First-principles data

hybrid DFT (HSE06) predicts that lanthanum ruthenium rhodium boride (LaRuRh$_{2}$B) (P4/mmm) has a calculated E$_{gap}$ of 0.0 eV.

hybrid DFT (HSE06) gives BaGa$_{2}$In$_{2}$Mg$_{4}$Sr (Amm2) a calculated E$_{gap}$ of 0.0 eV.

DSH predicts that cubic Cl$_{3}$MgRb has a calculated E$_{gap}$ of 7.4 eV.

mBEEF predicts that magnesium yttrium selenide (MgY$_{4}$Se$_{7}$) (Cm) (ε_[010] = +3%, uniaxial) has a calculated min. direct gap of 1.753 eV.

HSE12 gives Ba$_{2}$RhCu$_{2}$ intermetallic (R$\bar{3}$m) a V/N of 32 Å3/atom.

DD-r2SCANH gives MgAl2O4 spinel (Fd-3m) a calculated E$_{gap}$ of 9.1 eV.

PET-OMAD-S (machine-learned potential) gives BIn$_{4}$Sb$_{5}$ (Imm2) (biaxially strained by +0.5% in the (001) plane) a minimum optical phonon frequency ω$_{min}$ at the Γ point (imaginary modes negative) of 31.39 cm⁻¹.

DFT (PBEsol) gives cubic boron phosphide (under +1.5% shear between [110] and [001]) (remark: without LO-TO splitting) a top zone-centre optical mode of 818 cm⁻¹. In experiments on unstrained BP (zinc blende, F-43m), the highest zone-centre phonon is 794 cm⁻¹ (300 K, Raman scattering).

DFT (LDA) gives SrAl2Te4 (P4/nbm) (-1% biaxial strain in the (110) plane) a strain energy per atom of 1.749 meV atom⁻¹ and an average in-plane stress (σ$_{xx}$ + σ$_{yy}$)/2 (tensile > 0) of -0.770 GPa.

DFT (LDA) predicts that gallium orthoarsenate (I4$_{1}$/amd) has a hole effective mass (harmonic mean over directions) of 1.942 m_e.

DD-r2SCANH predicts that lanthanum bismuth oxide (LaBiO$_{4}$) (C2/c) has a calculated E$_{gap}$ of 3.0 eV.

PET-MAD-S 1.6 (machine-learned potential) gives GaAl6As5Sb2 (R3m) a ΔH$_{f}$ of -0.5 eV per atom.